Calculated properties

Within rSCAN, rhombohedral Si7C6Ge (R3m) is found to have a density of states N(E) averaged over approximately EF ± 0.4 eV of 0.119 states/eV per atom. Within SCAN, FeYAsS (P4/nmm) (spins ferromagnetic) is found to have a density of states N(E) averaged over approximately EF ± 0.4 eV of 0.327 states/eV per atom, a spin polarization near EF of -13.18 % and a max. atomic spin moment ms of 2.371 μ_B. Within PBE, TiTa2NbCo8 (P3m1) is found to have a density of states N(E) averaged over approximately EF ± 0.4 eV of 1.409 states/eV per atom, a spin polarization near EF of -7.70 % and a max. atomic spin moment ms of 0.591 μ_B. orthorhombic W5Ge3Si7 (Fmm2) (ε = +2% along [100], all other strain components zero) was studied in AM05, where its density of states N(E) averaged over approximately EF ± 0.4 eV equals 0.176 states/eV per atom. Within PBEsol, rhombohedral Rh3Te8 (R-3) is found to have a density of states N(E) averaged over approximately EF ± 0.4 eV of 0.340 states/eV per atom. La3FeAl2O9 (P4/mmm) (-1.5% uniaxial strain along [001]) was studied in PBE, where its density of states N(E) averaged over approximately EF ± 0.4 eV equals 0.203 states/eV per atom, its strain energy Es equals 2.308 meV per atom and its uniaxial tensile stress (negative in compression) equals -4.140 GPa. Within r2SCAN, SnFeGe (Ima2) (spins alternating (001) planes) is found to have a density of states N(E) averaged over approximately EF ± 0.4 eV of 0.260 states/eV per atom and a max. atomic spin moment ms of 2.155 μ_B. Within PBE, orthorhombic W3S8 (Cmmm) is found to have a density of states N(E) averaged over approximately EF ± 0.4 eV of 0.525 states/eV per atom. trigonal Ti4SSe7 (P3m1) was studied in GFN1-xTB (tight binding) (remark: doubtful: it relaxed to a cell whose proportions differ from the given one's by over 8%), where its density of states N(E) averaged over approximately EF ± 0.4 eV equals 1.323 states/eV per atom. Within r2SCAN, orthorhombic NbMoSi4 (Cmme) is found to have a density of states N(E) averaged over approximately EF ± 0.4 eV of 0.261 states/eV per atom. Within r2SCAN, orthorhombic Hf3Nb5C2N6 (Amm2) (biaxially strained by +1% in the (001) plane) is found to have a density of states N(E) averaged over approximately EF ± 0.4 eV of 0.320 states/eV per atom and an average in-plane normal stress (+ tensile, − compressive) of 5.394 GPa. triclinic ScNb2VB4 (P1) (P1 site ordering, fraction of unlike pairs = 50%) was studied in PBE, where its density of states N(E) averaged over approximately EF ± 0.4 eV equals 0.432 states/eV per atom and its relative energy vs. Amm2 ordering equals -18.26 meV per atom. Within PBEsol+SOC, cubic RuTe2 (Pa-3) (under 6 GPa pressure) is found to have a density of states N(E) averaged over approximately EF ± 0.4 eV of 0.557 states/eV per atom. Measurements on FePt3 (Pm-3m) find an ordered moment of 3.3 μB (for Fe, in the phase with alternating ferromagnetic (110) sheets, on a bulk sample). FePt3 (P4/mmm) (at 4.5 GPa) was studied in r2SCAN, where its density of states N(E) averaged over approximately EF ± 0.4 eV equals 0.694 states/eV per atom and its max. atomic spin moment ms equals 3.512 μ_B. FeCl2 (C2/m) was studied in PBE (remark: not the ground state; doubtful), where its density of states N(E) averaged over approximately EF ± 0.4 eV equals 0.891 states/eV per atom. Within revTPSS, hexagonal TaHfC2 (P-6) (in the unit cell of TaNbC2) is found to have a density of states N(E) averaged over approximately EF ± 0.4 eV of 0.512 states/eV per atom. Ruddlesden–Popper Sr3V2O7 (uniaxial [001] strain of -1%) was studied in rSCAN, where its density of states N(E) averaged over approximately EF ± 0.4 eV equals 0.308 states/eV per atom. orthorhombic AuAg9In2 (Cmmm) (biaxially strained by +2.4% in the (001) plane) was studied in PBE, where its density of states N(E) averaged over approximately EF ± 0.4 eV equals 0.303 states/eV per atom and its average in-plane normal stress (+ tensile, − compressive) equals 0.670 GPa. VO2 (P21/c) was studied in PBE, where its density of states N(E) averaged over approximately EF ± 0.4 eV equals 0.418 states/eV per atom, its spin polarization near EF equals 95.58 % and its max. atomic spin moment ms equals 1.053 μ_B. Within r2SCAN, orthorhombic Fe3CoNi8 (Pmmm) is found to have a density of states N(E) averaged over approximately EF ± 0.4 eV of 0.532 states/eV per atom, a spin polarization near EF of -49.00 % and a max. atomic spin moment ms of 3.135 μ_B. PtPdSi2 (Pmc21) was studied in LDA, where its density of states N(E) averaged over approximately EF ± 0.4 eV equals 0.261 states/eV per atom. Within PBE, trigonal Cr2WMoN4 (P3m1) (P3m1 site ordering, fraction of unlike pairs = 14%) is found to have a density of states N(E) averaged over approximately EF ± 0.4 eV of 0.602 states/eV per atom and an energy difference ΔE with respect to the P3m1 arrangement having 9% dissimilar-atom pairs of 3.875 meV per atom. cubic GdB12 (Fm-3m) (uniaxial [110] strain of +2%) was studied in PBEsol, where its density of states N(E) averaged over approximately EF ± 0.4 eV equals 0.089 states/eV per atom, its spin polarization near EF equals -18.15 %, its max. atomic spin moment ms equals 6.720 μ_B, its strain energy Es equals 4.626 meV per atom and its uniaxial tensile stress (negative in compression) equals 9.263 GPa. orthorhombic YAl2BN4 (Amm2) was studied in LDA, where its density of states N(E) averaged over approximately EF ± 0.4 eV equals 0.113 states/eV per atom.